crystal & symmetry & case & theory & remark & result & experiment \\
\hline
ordered BiSbS1.5Se1.5 & - & P_Sb center (6-fold site) in a sheet, 1/12 substitution & HSE & doubtful: it includes the strain energy of another functional's geometry & substitution energy 0.6 eV & - \\
Ba2MgAs2 & Cmc21 & (100) surface, 4.5 Å film & r²SCAN & - & E_vac − E_VBM 2.5 eV & - \\
NbVW2 & No. 216 & Pb_V center, 1/8 substitution & r²SCAN & - & lattice parameter a 6.349 Å; doped-site bond distance d_avg, averaged over the 8 nearest neighbours 2.830 Å; relative change in mean atomic volume 1.922 % & - \\
Al2NP & R3m & - & GGA-PBEsol & - & heat of formation -0.7 eV atom⁻¹ & - \\
Sb3AsSe6 & No. 11 & sheet, 2L & vdW-DF2 & - & computed minimum direct energy gap 0.498 eV & - \\
HfSi & No. 225 & - & LDA & - & cell volume per atom 18 Å³ per atom & HfSi (Pnma): volume 16.97 Å³/atom (diffraction) \\
Ba2YAg3Bi4 & No. 115 & neutral V_Bi center (site 1 of 3), 30-atom host supercell & r²SCAN & - & DOS within ~0.4 eV of EF 0.418 states/eV per atom & - \\
Cu3AlS4 & I-42m & neutral Al-on-Cu antisite (site 1 of 2), 40-atom cell, from the pure elements & r2SCAN+D3(BJ)-ATM & - & E_form -2.7 eV & - \\
Ba2Rh & No. 136 & neutral O_i center, 24-atom host supercell & HISS & - & DOS within ~0.4 eV of EF 0.606 states/eV per atom & - \\
Nb4V2Mo3 & No. 164 & (10-10)-oriented surface, 15.5 Å thick & GGA-PBEsol & - & DOS within ~0.2 eV of EF 1.041 states/eV per atom & - \\
Al6C3N2 & No. 166 & Ir_Al center (next to 1 N), 1/24 substitution & LDA & doubtful: it includes the strain energy of another functional's geometry & substitution energy 3.8 eV & - \\
K2NaGaI4 & No. 10 & - & PET-OMat-S (machine-learned potential) & - & heat of formation -1.2 eV atom⁻¹ & - \\
YClBr2 & No. 12 & Se_Br center, 1/16 substitution & rVV10 & - & computed widest band gap in the vicinity of the Fermi level 2.426 eV; computed occupied-unoccupied gap 0.677 eV & - \\
Au2Ag & No. 141 & neutral V_Au center (next to 4 Ag and 8 Au), supercell size: 24 atoms, chemical potential limit: Ag-rich & HSE & doubtful: it includes the strain energy of another functional's geometry & E_form 0.6 eV & - \\
Y2CuGe6 & No. 38 & - & GGA-PBEsol & - & cell volume per atom 19 Å³ per atom & - \\
LuVNO & P4/mmm & neutral O vacancy, 32-atom cell, from the pure elements & r²SCAN & - & E_form 5.9 eV & - \\